Computed values

1. Zr$_3$Ti$_2$Ir$_3$ (space group P6$_3$/mcm): DFT (PBEsol) E$_f$ -0.79 eV/atom
2. LiGaTi$_2$O$_6$ (space group Cm): r2SCAN meta-GGA E$_f$ -2.82 eV/atom
3. beta-zinc metaphosphate: HSE06 hybrid DFT E$_f$ -2.15 eV/atom [observed: ZnP2O6 (phase not stated): formation enthalpy = -497.9 kcal/mol (single crystal, 298.15 K)]
4. GaGe$_2$Si$_4$As (space group I$\bar{4}$): r2SCAN meta-GGA E$_f$ 0.01 eV/atom
5. CoBeAl$_3$ (space group Cmcm): r2SCAN meta-GGA E$_f$ -0.26 eV/atom
6. Cu$_4$S$_5$ (space group R3m): r2SCAN+rVV10 E$_f$ -0.23 eV/atom
7. SrBi$_2$Nb$_8$O$_8$F$_{32}$ (space group P2): r2SCANh E$_f$ -3.21 eV/atom
8. Dy$_6$UO$_{12}$ (space group P2$_1$/c): r2SCAN meta-GGA E$_f$ -3.82 eV/atom
9. SrCa$_2$PbTe$_4$ (space group P4/mmm): r2SCAN+rVV10 E$_f$ -1.58 eV/atom
10. FeRh$_3$Be$_{16}$Al$_4$ (space group P3m1): r2SCAN meta-GGA E$_f$ -0.47 eV/atom
11. Ba$_2$SrAu$_2$Al$_2$O$_5$ (space group I2$_1$2$_1$2$_1$): r2SCAN meta-GGA E$_f$ -2.55 eV/atom
12. α-niobium dioxide: r2SCAN+rVV10 E$_f$ -2.85 eV/atom [observed: formation enthalpy = -189.7 kcal/mol, or -2.742 eV/atom (298 K)]
13. wurtzite mercury telluride: r2SCAN+rVV10 E$_f$ -0.15 eV/atom [observed: HgTe (F-43m): formation enthalpy = -33.9 kJ/mol (298 K)]
14. lead manganite (PbMnO$_3$) (space group P6$_3$/mmc): r2SCAN+U E$_f$ -1.61 eV/atom
15. Cs$_7$AgPb$_8$ (space group Pa$\bar{3}$): r2SCAN+rVV10 E$_f$ -0.34 eV/atom
16. GdReCo (space group Imma): r2SCAN meta-GGA E$_f$ -0.07 eV/atom
17. LiTaIrGa (space group F$\bar{4}$3m): r2SCAN+rVV10 E$_f$ -0.64 eV/atom
18. ScZrMo$_2$C$_4$ (space group P$\bar{3}$m1): DFT (PBEsol) E$_f$ -0.52 eV/atom
19. Li$_2$Ti$_3$Pd$_2$AuIn$_3$ (space group P3m1): HSEsol E$_f$ -0.49 eV/atom
20. apatite calcium fluoride phosphate: r2SCAN meta-GGA E$_f$ -3.26 eV/atom [observed: formation enthalpy = -13744 kJ/mol for Ca10(PO4)6F2 (apatite, 298.15 K)]
21. thorium dinitride (ThN$_2$) (space group I4/mmm): r2SCAN meta-GGA E$_f$ -1.24 eV/atom
22. SrSnN$_2$ (space group R$\bar{3}$m): r2SCAN+rVV10 E$_f$ -0.51 eV/atom
23. Y$_2$Te$_3$S$_2$ (space group Cmcm): r2SCAN meta-GGA E$_f$ -1.41 eV/atom
24. LiMgAlP$_2$ (space group I$\bar{4}$): r2SCAN meta-GGA E$_f$ -0.77 eV/atom
25. Ti$_2$GaC MAX phase (space group P6$_3$/mmc): r2SCAN meta-GGA E$_f$ -0.85 eV/atom
26. antifluorite K2O (space group Fm-3m): r2SCAN meta-GGA E$_f$ -1.17 eV/atom [observed: formation enthalpy = -86.4 kcal/mol (anti-fluorite, 298 K)]
27. Y$_2$Si$_7$O$_2$ (space group R$\bar{3}$m): DFT (PBEsol) E$_f$ -1.19 eV/atom
28. NaRhGeO$_4$ (space group P4$_1$22): r2SCAN meta-GGA E$_f$ -1.58 eV/atom
29. orthorhombic calcium manganite: r2SCAN meta-GGA E$_f$ -2.62 eV/atom [observed: formation enthalpy = -1238 kJ/mol (powder)]
30. PbAl$_2$Te$_4$ (space group Cccm): r2SCAN+rVV10 E$_f$ -0.51 eV/atom
31. Sr4Zn4Sn18Ge (space group I-43m): r2SCAN meta-GGA E$_f$ -0.23 eV/atom
32. Ag8BrCl (space group P4/nmm): rev-vdW-DF2 E$_f$ -0.13 eV/atom